compound & space group & system & method & remark & volume per atom [Å3/atom] & experimental value \\
\hline
Cs2GeSnI6 & P4/m & - & DFT-PBEsol & - & 42.8 & - \\
SiGe$_{5}$ & I$\bar{4}$m2 & at 1.5 GPa & rev-vdW-DF2 & - & 22.3 & - \\
PtS (platinous sulfide) & P6$_{3}$/mmc & - & DFT-PBE & - & 16.9 & PtS (P42/mmc): volume = 18.36 Å³/atom (diffraction) \\
FePt (iron platinum) & P$\bar{6}$m2 & - & MACE-MPA-0 (machine-learned potential) & - & 14.2 & FePt (P4/mmm): volume = 13.80 Å³/atom (diffraction) \\
Be2Ta & Fd-3m & - & DFT-r2SCAN & - & 11.5 & - \\
HgSWO6 & P-421m & - & rev-vdW-DF2 & - & 13.9 & - \\
Mg$_{2}$TiGeO$_{6}$ & R3 & - & DFT-PBE & - & 10.3 & - \\
Hf$_{3}$Ge$_{2}$ & P4/mbm & - & PET-OMat-S (machine-learned potential) & - & 19.0 & - \\
SrAl$_{2}$Si$_{2}$ & P$\bar{3}$m1 & - & MACE-MPA-0 (machine-learned potential) & - & 22.6 & - \\
Pt6SnSi & P4/mmm & at 1.5 GPa & SevenNet-0 (machine-learned potential) & - & 15.8 & - \\
ordered LuSe$_{0.75}$S$_{0.25}$ & Pm$\bar{3}$m & - & DFT-PBE & - & 21.7 & - \\
NaPVO$_{4}$ & C2/c & - & PBE+U & - & 14.4 & - \\
AgGaOTe & R3m & - & MACE-MPA-0 (machine-learned potential) & doubtful: it relaxed to a cell whose proportions differ from the given one's by over 8% & 21.8 & - \\
Pb$_{5}$SSe$_{2}$Te$_{2}$ & R3m & - & DFT-PBEsol & - & 29.7 & - \\
Ag$_{2}$NiSn & P4/nmm & - & DFT-PBE & - & 17.1 & - \\
Hf3Al3C5 & P63/mmc & -2% biaxial strain in the (0001) plane & DFT-PBEsol & - & 11.4 & - \\
ordered Sn$_{0.25}$Si$_{0.75}$O$_{2}$ & Cmmm & -0.8% uniaxial strain along [001] & PET-OMat-S (machine-learned potential) & - & 9.1 & - \\
K$_{2}$S (dipotassium sulfide) & P6$_{3}$/mmc & - & PW91 & - & 29.5 & K2S (Fm-3m): volume = 33.65 Å³/atom (diffraction) \\
ZnP4 & P41212 & +2.4% uniaxial strain along [100] & DFT-PBEsol & - & 17.9 & - \\
Au$_{3}$SbBi$_{2}$ & P3m1 & - & PET-OMAD-S (machine-learned potential) & - & 26.4 & - \\
MnP-type chromium(III) phosphide & Pnma & - & PET-OMat-S (machine-learned potential) & - & 12.2 & volume = 12.47 Å³/atom (diffraction) \\
La$_{2}$NiZnBi$_{4}$ & P$\bar{4}$m2 & at 4 GPa & DFT-PBEsol & - & 24.4 & - \\
SnPbSe$_{2}$ & R$\bar{3}$m & - & DFT-r2SCAN & - & 28.4 & - \\
LiNb2O5 & Cmmm & +2.25% uniaxial strain along [010] & DFT-PBEsol & - & 12.2 & - \\